First-principles data

compound, symmetry, case, method, remark, V/N [Å3/atom], experiment
rhombohedral HgCd6Te7, R3m, -3% [0001] uniaxial strain, PET-OMat-S (machine-learned potential), -, 36.0, -
CuAu-I ordered Ga0.5In0.5As, P-4m2, -0.5% biaxial strain parallel to (001), DFT-r2SCAN, -, 25.4, -
orthorhombic NbLaPb2O6, Pmm2, -, rVV10, -, 17.8, -
cubic ZrO2, Fm-3m, -, SevenNet-0 (machine-learned potential), -, 11.4, volume = 10.99 Å³/atom (diffraction)
orthorhombic CuGeO2, Cmc21, -, SevenNet-l3i5 (machine-learned potential), -, 12.3, -
NbW3Se8, Pmm2, -2% biaxial strain in the (010) plane, DFT (LDA), -, 19.2, -
hexagonal CuTi, P63/mmc, -, rVV10, -, 16.5, CuTi (P4/mmm): volume = 14.08 Å³/atom (diffraction)
In3GaP4, Cmmm, -, DFT-PBEsol, -, 19.4, -
trigonal ordered Cs0.5Li1.5S, P-3m1, -, PET-OMAD-S (machine-learned potential), -, 31.1, -
tetragonal Ag2KSbTe4, I-42m, -, PET-OMAD-S (machine-learned potential), doubtful: it relaxed to a cell whose proportions differ from the given one's by over 8%, 33.8, -
2H-InCuO2, P63/mmc, -, r2SCAN+D4, -, 13.6, InCuO2 (R-3m): volume = 13.60 Å³/atom (diffraction)
rhombohedral ScLaB2S6, R-3, -, DFT-PBEsol, -, 21.4, -
orthorhombic ordered Zr0.5Ti0.5O2, Pmma, -3% biaxial strain parallel to (001), DFT-PBE, -, 12.9, -
Ga3AlSb4, P3m1, -, PET-OMAD-S (machine-learned potential), -, 28.7, -
monoclinic Ta2ScYO8, P2, -, DFT-PBEsol, -, 12.1, -
tetragonal TaSbO5, I4mm, at 5 GPa, DFT-PBEsol, -, 17.8, -
orthorhombic ZnNa2Br4, Pnma, -0.75% biaxial strain parallel to (001), DFT-PBEsol, -, 29.2, unstrained ZnNa2Br4 (Pnma): volume = 29.81 Å³/atom (diffraction)
4H-ZnSe, -, -, SevenNet-l3i5+D3(BJ) (machine-learned potential), -, 22.8, ZnSe (F-43m): volume = 22.55 Å³/atom (diffraction)
InN, F-43m, -, DFT-PBE, -, 16.0, InN (P63mc): volume = 15.39 Å³/atom (diffraction)
rhombohedral BiNaS2, R-3m, -, PBE+D3(BJ), -, 23.6, -
orthorhombic ordered In0.75Ga0.25As0.25Sb0.75, Pmm2, -, DFT-PBEsol, -, 31.5, -
MnCoTe2S2, Pm, +3.6% biaxial strain in the (001) plane, DFT-PBE, doubtful, 19.8, -
rhombohedral ordered CdS0.5Se0.5, R-3m, -, SevenNet-0 (machine-learned potential), -, 22.3, -
trigonal SnGeSi, P3m1, -3% [11-20] uniaxial strain, SCAN, -, 25.3, -